Simulation summary

| crystal | space group | case | functional | remark | cell volume per atom [Å3/atom] | experiment |
|---|---|---|---|---|---|---|
| RuCo₂Ni₂ | R-3m, rhombohedral | (0001) biaxial strain, ε = -0.8% | PBEsol | - | 11.0 | - |
| Pt2IBr3 | P1 | -1% biaxial strain in the (001) plane | PBEsol | - | 28.5 | - |
| wurtzite Si₀.₅Ge₀.₅ | P6₃mc, hexagonal | - | r²SCAN | - | 21.3 | - |
| TaAu | P4/nmm, tetragonal | +2.4% [100] uniaxial strain | PET-OMAD-S (machine-learned potential) | - | 17.3 | - |
| lead titanate | P2₁/m, monoclinic | (100) biaxial strain, ε = +1.5% | HSE06 | - | 15.9 | unstrained PbTiO3 (P4mm): volume 12.68 Å³/atom (298 K, diffraction) |
| Rb₂InAsI₆ | R3, rhombohedral | under 1 GPa pressure | r²SCAN | - | 41.0 | - |
| VRh | Cmmm, orthorhombic | +0.8% [001] uniaxial strain | PBEsol | - | 13.2 | unstrained VRh (P4/mmm): volume 13.58 Å³/atom (diffraction) |
| CaMgPd₆ | P4/mmm, tetragonal | - | r²SCAN | - | 16.1 | - |
| VIr₂Rh | P4/mmm, tetragonal | (110) biaxial strain, ε = +2% | r2SCAN+SOC | - | 14.1 | - |
| HfIrAuSn | I-4m2, tetragonal | - | PBEsol | - | 17.9 | - |
| AgZn2GaS4 | I-42m | - | r2SCAN+D4 | - | 20.3 | - |
| TaMo₃ | Immm, orthorhombic | - | BEEF-vdW | - | 16.4 | - |
| RbK₂TlBr₄ | P2/m, monoclinic | - | MACE-MPA-0 (machine-learned potential) | - | 39.2 | - |
| Li2MgIr3Ni3Ga3 | Imm2 | - | BEEF-vdW | - | 13.1 | - |
| YZr₂Rh₃ | P4/mmm, tetragonal | - | PET-OMAD-S (machine-learned potential) | - | 18.0 | - |
| BaSrAg₂Ge₆ | Amm2, orthorhombic | - | PET-OMAD-S (machine-learned potential) | - | 21.9 | - |
| CaHfAu₂ | P4/mmm, tetragonal | - | r²SCAN | - | 21.6 | - |
| ordered AgIn₂.₅Al₀.₅ | I4/mmm, tetragonal | - | PBEsol | - | 21.6 | - |
| AgAuAl₂S₄ | I-4, tetragonal | - | r²SCAN | - | 21.0 | - |
| Rb₂CsRhF₆ | Fm-3m, cubic | - | optB88-vdW | - | 20.6 | - |
| β-cristobalite silica | I-42d, tetragonal | +3% [100] uniaxial strain | PET-OMat-S+D3(BJ) (machine-learned potential) | - | 15.2 | unstrained SiO2 (P3221): volume 12.55 Å³/atom (diffraction) |
| Mg₃Hf₃NiPd₅ | Cmm2, orthorhombic | - | r²SCAN | - | 17.1 | - |
| cinnabar mercury telluride | - | (11-20) biaxial strain, ε = +1% | PET-OMAD-S (machine-learned potential) | - | 30.2 | unstrained HgTe (F-43m): volume 33.50 Å³/atom (diffraction) |
| HfNiGa | I4mm, tetragonal | - | LDA | - | 14.4 | - |
| Hf2VMo2 | R-3m | - | r²SCAN | - | 17.4 | - |
| Sc₃Pd | Immm, orthorhombic | - | r²SCAN | - | 21.1 | - |
| CsNaLiAs | R3m, rhombohedral | - | OFR2 | - | 31.7 | - |
| tetragonal molybdenum monoboride | - | (100) biaxial strain, ε = +1.6% | LDA | - | 10.2 | unstrained MoB (I41/amd): volume 10.23 Å³/atom (diffraction) |
| BaLaTe2 | R-3m | - | MACE-MPA-0 (machine-learned potential) | - | 38.1 | - |
| LaAlSeS | Pm | - | PET-OMAD-S (machine-learned potential) | - | 23.2 | - |
| NiAuSn | I4/mmm, tetragonal | -1.5% [100] uniaxial strain | r²SCAN | - | 17.2 | - |
| NbAgCo₂Ni₂ | Imm2, orthorhombic | - | HSE06 | doubtful | 13.2 | - |